| compound | symmetry | system | expt. | theory | remark | result |
|---|---|---|---|---|---|---|
| Mo2VLa | P2/m | - | - | PET-OMat-S (machine-learned potential) | - | E_form 0.45 eV atom⁻¹ |
| Al3GaO6 | R-3 | +2% equibiaxial strain in (0001) | Al3GaO6 (alloy, R-3c): band gap = 7.88 eV (film, XPS energy-loss onset) | GW (G0W0 from PBE) | - | computed band gap 6.38 eV |
| Mn2LaF8 | I-42m | - | - | PBE+U | - | a 5.079 Å; c-axis length 11.91 Å |
| Mn5Sb3O14 | P31m | - | - | PBE+U | - | E_form -1.59 eV atom⁻¹ |
| low cristobalite (SiO2) | - | - | volume = 14.27 Å³/atom (296 K, diffraction) | rigid-ion Morse (force field) | - | mean atomic volume 13.3 Å³/atom |
| MoTiNa2O6 | P4/mmm | - | - | PBE | - | Hill shear modulus 96.34 GPa; aggregate Young's modulus Y (VRH) 242.9 GPa; elastic constant C11 387.6 GPa; elastic constant C12 73.87 GPa; elastic constant C13 70.25 GPa; elastic constant C33 324.9 GPa |
| BaHfSi3O9 | P-6c2 | +0.8% biaxial strain in the (0001) plane | - | r2SCAN | - | hole eff. mass (directional harmonic avg.) 2.855 mₑ; strain energy per atom 0.826 meV per atom; average in-plane stress (σxx + σyy)/2 (tensile > 0) 1.435 GPa |
| TiWS3Te | P3m1 | - | - | LDA | - | electronic density of states near the Fermi level (within about 0.2 eV) 0.614 states/eV per atom |
| SnZnPAs | Pmm2 | uniaxially strained by +1% along [010], zero transverse strain | - | PBE | - | average nearest-neighbor distance 2.477 Å; smallest first-neighbour distance of arsenic 2.485 Å; d_max from As to its first coordination shell 2.649 Å |
| NbAgS3 | R-3 | R3 ordering, 38% unlike pairs | - | r2SCAN | - | energy per atom referenced to the R3c atomic arrangement -35.97 meV per atom |
| Ga5P4As | Imm2 | - | - | PBE | - | conduction-band effective mass 0.08 mₑ |
| ZrHfSe2Te2 | - | 2D form, biaxially strained in plane by +3% | - | PBE | doubtful | electronic density of states near the Fermi level (within about 0.2 eV) 0.119 states/eV per atom |
| SnHfSr2O6 | I4/m | +1% strain applied along the [110] axis | - | LDA | - | mean atomic volume 13.0 Å³/atom |
| L12 Ir3Zr | Pm-3m | - | - | vdW-DF-cx | - | electronic density of states near the Fermi level (within about 0.2 eV) 0.681 states/eV per atom; mean Fermi velocity ⟨vF⟩ 5.169 10⁵ m/s |
| Ta2SiGe | Pmmm | - | - | PET-OMAD-S (machine-learned potential) | - | mean atomic volume 15.9 Å³/atom |
| RuScGe2 | Fm-3m | - | - | r2SCAN | - | electronic density of states near the Fermi level (within about 0.2 eV) 0.498 states/eV per atom; mean Fermi velocity ⟨vF⟩ 4.628 10⁵ m/s |